CsO4Cl [P4_2/nmc]
functional: MACE-MPA-0 (machine-learned potential)
average volume per atom: 21.9 Å^3/atom
lab value: CsO4Cl (F-43m): volume = 21.01 Å³/atom (diffraction)

GaNiW6 [Pm-3], (110) in-plane biaxial strain of +3.6%
functional: DFT-HSE06
density of electronic states g(E) within roughly 0.2 eV on either side of the Fermi level: 0.334 states/eV per atom